How well do first-principles methods describe Y2OS2 (P21/c)?

Volume: calculated: HSE06 19.14 Å³/atom; r2SCAN+D4 19.15 Å³/atom; r2SCAN+rVV10 19.12 Å³/atom; PBE 19.46 Å³/atom; SevenNet-0 (machine-learned potential) 19.6 Å³/atom; PBEsol 18.65 Å³/atom; r2SCAN 19.32 Å³/atom | expt.: 19.20 Å³/atom (293 K, diffraction)